{"compound": "Co7Ir", "space_group": "P4/mmm", "method": "HSE", "remark": "doubtful: the cell isn't fully relaxed", "calculated band gap [eV]": 0.00}
{"compound": "Sr₂Mg₂SiGa", "space_group": "P2₁/m", "method": "OFR2", "density of states within about 0.4 eV of the Fermi level [states/eV per atom]": 0.409}
{"compound": "ZnInAsTe", "space_group": "R3m", "method": "PET-OMAD-S (machine-learned potential)", "elastic constant C44 [GPa]": 19.24, "Poisson's ratio (Hill average)": 0.297, "longitudinal speed of sound in a polycrystal [km/s]": 3.795, "transverse speed of sound in a polycrystal [km/s]": 2.041, "elastic Debye temperature [K]": 222.9}
{"compound": "PbSnO3", "space_group": "C2/m", "method": "r²SCAN+rVV10", "volume [Å³/atom]": 15.2, "observed": "PbSnO3 (Fd-3m): volume 15.39 Å³/atom (diffraction)"}
{"compound": "intermetallic InNi₈CuSn₂", "space_group": "P3m1", "method": "r²SCAN", "formation energy [eV/atom]": -0.03}
{"compound": "Pb₅Ge₃O₈", "space_group": "Cm", "method": "HSE", "calculated band gap [eV]": 2.65}
{"compound": "In₂SeS", "space_group": "P2/m", "method": "GGA-PBEsol", "remark": "doubtful", "mean electron effective mass [m_e]": 0.28}
{"compound": "ZnAl₂GeO₆", "space_group": "R3", "method": "LDA", "formation energy [eV/atom]": -2.79}
{"compound": "intermetallic Ti₇Sn₄", "space_group": "R-3m", "method": "MACE-MPA-0 (machine-learned potential)", "lowest optical phonon at the zone centre (negative if imaginary) [cm⁻¹]": 36.11}
{"compound": "Li2YLuS4", "space_group": "I-4m2", "method": "r²SCAN-L", "onset of strong absorption (10 per μm) [eV]": 3.233, "reflectance at 589 nm [%]": 20.59, "refractive index at 589 nm": 2.661, "extinction coefficient at 589 nm": 0.000, "refractive index at 193 nm": 2.309, "extinction coefficient at 193 nm": 1.269}
{"compound": "CsGeTaS₅", "space_group": "P-1", "method": "GGA-PBEsol", "volume [Å³/atom]": 26.0}
{"compound": "tantalum vanadium molybdenum oxide TaV₂MoO₆", "space_group": "R3", "system": "(0001) in-plane biaxial strain of -0.8%", "method": "LDA", "remark": "doubtful: the cells may differ in a second way, such as a distortion that only some of them made, so their differences needn't come from the stated change", "net magnetic moment [μB/atom]": 0.31}
{"compound": "sodium vanadium nitride NaVN₂", "space_group": "Fd-3m", "method": "PET-OMat-S+D3(BJ) (machine-learned potential)", "volume [Å³/atom]": 17.3}
{"compound": "intermetallic Ir₃Au", "space_group": "I4/mmm", "system": "at the lattice parameters of Ir₃Rh", "method": "r²SCAN", "density of states within about 0.2 eV of the Fermi level [states/eV per atom]": 0.967}
{"compound": "intermetallic WPtNi₂Al₄", "space_group": "R3m", "method": "EAM (force field)", "volume [Å³/atom]": 15.0}
{"compound": "Ag2ZnSnS2Te2", "space_group": "P1", "method": "MACE-MPA-0 (machine-learned potential)", "shear modulus (Hill average) [GPa]": 6.88, "Young's modulus (Hill average) [GPa]": 19.28, "highest zone-centre vibration of the computed cell [cm⁻¹]": 294.5, "energy relative to the Fmm2 order [meV/atom]": 59.52, "Poisson's ratio (Hill average)": 0.401, "longitudinal speed of sound in a polycrystal [km/s]": 2.816}